Simulation summary

Pd2CaSi2 [I4/mmm, #139]
functional: HSE06 hybrid DFT
computed band gap: 0.00 eV

ZrNCl [R-3m]
functional: evGW0
computed band gap: 3.21 eV
experimental value: band gap = 3.0 eV

HfBi7Sb24S48 [Cm, #8]
functional: r²SCAN+rVV10
computed band gap: 0.00 eV

Zr2TiN [Immm]
functional: r2SCAN meta-GGA
computed band gap: 0.00 eV

InGeSe3 [P-31m]
functional: an optimally tuned hybrid with spin-orbit coupling
computed band gap: 1.32 eV

chalcopyrite SnZnP2 [I-42d, #122]
functional: evGW0
computed band gap: 1.75 eV
experimental value: band gap = 1.69 eV (295 K, band-to-band photoluminescence)

Cu2RbI3 [Pnma, #62]
functional: r2SCAN meta-GGA
computed band gap: 2.61 eV

CdLuCsTe3 [Cmcm, #63]
functional: r²SCAN+rVV10
computed band gap: 1.82 eV

InMgF5 [C2/c, #15]
functional: HSE06 hybrid DFT
computed band gap: 7.07 eV

Rb2MgMoO10P2 [P1, #1]
functional: HSE06 hybrid DFT
computed band gap: 3.75 eV

AlZn2AgSe4 [I-42m, #121]
functional: DD-RSH-CAM with spin-orbit coupling
computed band gap: 2.75 eV

Cu2GeTe3 [Imm2, #44]
functional: HSE06 hybrid DFT
computed band gap: 0.00 eV

AlBa3As3 [Cmce, #64]
functional: DD-r²SCANH with spin-orbit coupling
computed band gap: 1.46 eV

Be2Sn2AsP3 [C2]
functional: HSE06 hybrid DFT
computed band gap: 1.46 eV

Al2Sr3N4 [Pnna, #52]
functional: HSE06 hybrid DFT
computed band gap: 3.06 eV

Ga6Ba2O11 [Pnnm, #58], start: r²SCAN
functional: GW (G0W0@r²SCAN)
computed band gap: 5.29 eV

ZnGeAsP [I212121, #24], start: r²SCAN
functional: GW (G0W0@r²SCAN)
computed band gap: 1.73 eV

InSnF3 [Cm]
functional: HSE06 hybrid DFT
computed band gap: 2.47 eV

CaGe2O5 [Cmce, #64]
functional: HSE06 hybrid DFT
computed band gap: 4.35 eV

NbMg31C48 [Cm, #8]
functional: r²SCANh
computed band gap: 1.17 eV

Tl2GeTe5 [P4/mbm, #127]
functional: HSE06 hybrid DFT
computed band gap: 0.19 eV
experimental value: band gap = 0.17 eV (Seebeck curve shape)

ZnSiAsP [Cc, #9]
functional: HSE06 hybrid DFT
computed band gap: 1.81 eV

GaCo2La2 [Immm, #71]
functional: r2SCAN meta-GGA
computed band gap: 0.00 eV

Cu2Tl2GeSe4 [Ibam, #72]
functional: HSE06 hybrid DFT
computed band gap: 0.56 eV